Computed values

PBEsol+DMFT predicts that NbV₂C [#63] has a long-time d-shell moment in the paramagnet (maximum over sites) of 0.138 μB, a maximum short-time (τ = 0) d-shell moment of 1.785 μB and a quasiparticle mass renormalisation of 1.192.
PET-OMat-S (machine-learned potential) predicts that Sc2Ni5RhB4 [Cmmm] has an enthalpy of formation of -0.52 eV/atom.
LDA predicts that TiZrTaSe₆ [#156] (-0.75% (0001) biaxial strain) has a calculated energy gap of 0.00 eV.
PBEsol+DMFT predicts that W₅Mo [#164] has a long-time d-shell moment in the paramagnet (maximum over sites) of 0.000 μB, a maximum short-time (τ = 0) d-shell moment of 1.714 μB and a quasiparticle mass renormalisation of 1.016.
LDA gives Sn₂GeSi [#160] an average DOS within approximately ±0.2 eV of the Fermi level of 0.082 states/eV per atom.
GGA-PBEsol predicts that B1 aluminum nitride (+2.4% (001) biaxial strain) has a volume per atom of 8.5 A^3/atom. In the lab, unstrained AlN (P63mc) shows a volume of 10.43 Å³/atom (diffraction).
HISS predicts that MgCd₆Se₆Te [#160] has a calculated lowest direct bandgap of 1.753 eV.
r²SCAN predicts that niobium monosulfide [#187] (+1% (101̄0) biaxial strain) has a calculated energy gap of 0.00 eV.